Computed values

cubic KTaO$_3$, +3.6% shear strain between [001] and [110] by HSE => calculated band gap 3.43 eV; vs observed: unstrained KTaO3 (Pm-3m): band gap = 3.55 eV (295 K, spectroscopic ellipsometry)
GeSi$_4$C$_5$ (Imm2), on the lattice of SnSi4C5 by GFN1-xTB (tight binding) => calculated band gap 2.05 eV
Ga$_2$Al$_3$P$_2$Sb$_3$ (R3m), at 3 GPa by DD-RSH-CAM => calculated band gap 1.02 eV
NaAgPtCl6 (P312) by M06-SX => calculated band gap 2.84 eV
LaAgCdSb$_2$ (P3m1) by HSEsol => calculated band gap 0.48 eV
FeNiP (P-62m), +1.8% shear strain between [11-20] and [0001] by LDA => calculated band gap 0.00 eV
K2NiF4-type Rb$_2$MgF$_4$ by LDA => calculated band gap 6.59 eV
Mg2Rh3In (Cmmm), -1.5% uniaxial strain along [100] by HSE => calculated band gap 0.00 eV
KAlS$_3$ (Cmc2$_1$), on the lattice of KTlS3 by PBE0-1/3 => calculated band gap 2.49 eV
Sc2ZnIn (Fm-3m), on the lattice of Sc2ZnAl by GGA-PBEsol => calculated band gap 0.00 eV
Sr$_3$Sc$_2$O$_5$S (P4/mmm) by HSE => calculated band gap 4.67 eV
CsRbHBr (R3m) by HSE => calculated band gap 4.08 eV
Rb$_4$ClBr$_3$ (Pm-3m), -1.2% uniaxial strain along [110] by DD-RSH-CAM => calculated band gap 7.87 eV
NaBaLaCl6 (P3), on the lattice of NaBaLaBr6 by r²SCAN => calculated band gap 3.89 eV
Ba$_2$SSe (R-3m) by HLE16 => calculated band gap 3.43 eV
Ni$_6$GeAs (P4/mmm), on the lattice of Ni6SnAs by r²SCAN => calculated band gap 0.00 eV
Cu3Au-type Pd$_3$Sn, +2% biaxial strain in the (110) plane by HSE => calculated band gap 0.00 eV
Sr$_2$Hf$_3$S$_8$ (C2/m) by GLLB-SC => calculated band gap 3.19 eV
ZnZr$_3$ (Pmmn), on the lattice of MgZr3 by HSE => calculated band gap 0.00 eV
Y$_4$AlGaN$_6$ (C2/m) by HSE => calculated band gap 1.91 eV
TiSi2C3 (P3m1), +1% biaxial strain in the (10-10) plane, other dimensions held by RS-DDH => calculated band gap 1.68 eV
MgCd3HgSeTe4 (Cm) by vdW-DF-cx => calculated band gap 0.62 eV
LaAgSb$_2$ (P4/nmm) by r2SCAN+rVV10 => calculated band gap 0.00 eV; vs observed: band gap = 0 eV (a metal, no gap)
SrPb5Te6 (C2/m) by optB86b-vdW => calculated band gap 1.09 eV